Computed values

compound & symmetry & system & functional & remark & result & observed \\
\hline
tetragonal AlIn2P2Sb & I-4m2, #119 & - & PBEsol & - & transverse sound velocity v_t of the polycrystalline aggregate 2.474 km s⁻¹; Debye temperature from elastic constants 277.1 K & - \\
tetragonal Al3Cu2Ni & P4/mmm, #123 & - & LDA & - & cell volume per atom 12.1 A^3/atom & - \\
Pt3In & Pm-3m & on the lattice of Ag3In & PBEsol & - & bulk modulus B 120 GPa & - \\
rhombohedral ScGaN2 & R3m, #160 & - & PBE & - & conduction-band effective mass 0.21 mₑ & - \\
rock-salt PbSe & Fm-3m, #225 & under biaxial strain of +0.75% in the (001) plane & r2SCAN & - & direction-averaged hole mass m_h (harmonic mean) 0.135 mₑ; E_strain 1.273 meV atom⁻¹; average in-plane normal stress (+ tensile, − compressive) 0.994 GPa & unstrained PbSe (halite, Fm-3m): hole mass 0.34 m_e \\
B19 PtMo & - & under biaxial strain of +2.25% in the (010) plane & MEAM (force field) & - & E_strain 20.50 meV atom⁻¹; average in-plane normal stress (+ tensile, − compressive) 8.867 GPa & - \\
trigonal Sn2SrSb2 & P-3m1, #164 & - & PBE+D3(BJ) & doubtful: it includes the strain energy of another functional's geometry & E_f -0.29 eV/atom & - \\
cubic Nb2TaTi & Fm-3m, #225 & - & PBE & doubtful: it includes the strain energy of another functional's geometry & E_f 0.04 eV/atom & - \\
trigonal Cd2ZnBa3 & P-3m1, #164 & - & PET-OMAD-S (machine-learned potential) & - & cell volume per atom 34.6 A^3/atom & - \\
Cu2O & Pn-3m & +0.5% uniaxial strain along [001] & PET-OMat-S (machine-learned potential) & - & E_strain -0.030 meV atom⁻¹; axial stress under uniaxial loading (tensile positive) -0.127 GPa & - \\
theta-TaN & P-6m2, #187 & +1.5% [0001] uniaxial strain & LDA & - & D(E) averaged from about 0.2 eV below to about 0.2 eV above E_F 0.035 states/eV per atom; E_strain 5.872 meV atom⁻¹; axial stress under uniaxial loading (tensile positive) 11.91 GPa & - \\
tetragonal CuMo & P4/mmm, #123 & - & PBEsol & - & cell volume per atom 13.3 A^3/atom & - \\
MAX-phase AlTi2N & - & under biaxial strain of +2.4% in the (0001) plane & PET-OMAD-S (machine-learned potential) & - & E_strain 13.07 meV atom⁻¹; average in-plane normal stress (+ tensile, − compressive) 6.605 GPa & - \\
CdZnS2 & P-4m2 & - & PBEsol on HSE06 bands+SOC & doubtful & spherically averaged electron mobility μ_n (300 K) 404.6 cm²/Vs; electron mobility (⊥ c, 300 K) 406.7 cm²/Vs; electron mobility along the c axis at 300 K 400.5 cm²/Vs; electron mobility at 300 K averaged over directions in the strained plane 406.7 cm²/Vs; electron mobility μ_e normal to the strain plane at 300 K 400.5 cm²/Vs; direction-averaged hole drift mobility at 300 K 44.72 cm²/Vs & - \\
cubic La3Li & Pm-3m, #221 & - & PET-OMAD-S (machine-learned potential) & - & arithmetic mean of the Voigt and Reuss shear moduli 9.48 GPa; Young's modulus E in the Hill approximation 25.00 GPa; Hill-averaged Poisson ratio 0.319; polycrystalline longitudinal elastic wave velocity v_l 2.501 km s⁻¹; transverse sound velocity v_t of the polycrystalline aggregate 1.288 km s⁻¹; Debye temperature from elastic constants 137.0 K & - \\
L12 Cu3Pd & - & - & r2SCAN & - & cell volume per atom 12.4 A^3/atom & volume 12.56 Å³/atom (diffraction) \\
TaVN2 & P-6m2 & - & r2SCAN & - & bulk modulus B 342 GPa & - \\
cubic BiY4As3 & Pm-3m, #221 & - & PET-OMAD-S (machine-learned potential) & - & cell volume per atom 25.5 A^3/atom & - \\
zinc-blende ZnO & - & under biaxial strain of +1.5% in the (001) plane & PET-OMat-S (machine-learned potential) & - & isotropic average of the lattice thermal conductivity tensor at 300 K 50.32 W/m-K; phonon thermal conductivity perpendicular to the c-axis at 300 K 49.73 W/m-K; κ_L along the c axis at 300 K 51.48 W/m-K; average lattice thermal conductivity of the isotopically pure crystal at 300 K 54.87 W/m-K & unstrained ZnO (P63mc): thermal conductivity 54 W/(m K) (300 K, handbook value), thermal conductivity 54 W/(m K) (single crystal, along c, 300 K); unstrained ZnO (wurtzite, P63mc): thermal conductivity 60 W/(m K) (in the basal plane) \\
Hf & Fm-3m & - & PBEsol & - & D(E) averaged from about 0.2 eV below to about 0.2 eV above E_F 1.425 states/eV per atom; mean carrier speed at the Fermi energy 4.777 10⁵ m/s; ħω_p (directional average) 6.599 eV; directionally averaged resistivity–mean free path product 5.906 10⁻¹⁶ Ω m² & - \\
hcp Re & - & under biaxial strain of +1.5% in the (10-10) plane & vdW-DF-C09 & doubtful & mean carrier speed at the Fermi energy 5.183 10⁵ m/s & - \\
trigonal AlAgTi2 & P3m1, #156 & - & PBE & - & calculated E_gap 0.00 eV & - \\
L12 In3Y & - & under biaxial strain of +0.5% in the (001) plane & PBEsol & - & phonon-limited in-plane resistivity ρ_ab at 300 K 13.16 μΩ-cm; phonon-limited electrical resistivity ρ_c at 300 K 12.54 μΩ-cm; λ 0.468; electronic mean free path ℓ at 300 K 9.499 nm & unstrained In3Y (Pm-3m): resistivity 8 μΩ cm (single crystal, 295 K, four-wire resistance) \\
tetragonal TiSi3C4 & P-4m2, #115 & under biaxial strain of -2% in the (001) plane & PBEsol & doubtful & conduction-band effective mass 0.72 mₑ & - \\
tetragonal TlLiSe2 & I-42d, #122 & - & PET-OMAD-S (machine-learned potential) & - & cell volume per atom 26.8 A^3/atom & - \\
perovskite TaKO3 & - & - & PBEsol & - & cell volume per atom 12.7 A^3/atom & volume 12.69 Å³/atom (298 K, diffraction) \\
CuAu-ordered GaAlAs2 & P-4m2 & - & PBEsol & doubtful & mean electronic dielectric constant ε_∞ 11.64; n_avg (long-wavelength limit, mean over directions) 3.412 & - \\
cubic K2S & Fm-3m, #225 & +3% [111] uniaxial strain & PBE & - & calculated minimum direct band gap 2.415 eV & - \\
rhombohedral GeTe & - & -3% [1-100] uniaxial strain & PBEsol0 & - & calculated E_gap 0.96 eV & unstrained GeTe (R3m): optical gap 0.5 eV \\
periclase (MgO) & - & shear strain of +4.5% between the [001] and [110] directions & GW (G0W0@PBE) & - & calculated E_gap 6.95 eV & unstrained MgO (rocksalt, Fm-3m): band gap 7.5 eV (direct) \\
tetragonal NbTiCP & P4/mmm, #123 & - & r2SCAN+D3(BJ) & - & bulk modulus B 213 GPa & - \\
tetragonal AlSc2N3 & I4/mmm, #139 & - & TPSS & doubtful: the gap is so narrow that the bands may be inverted & direction-averaged hole mass m_h (harmonic mean) 0.339 mₑ & - \\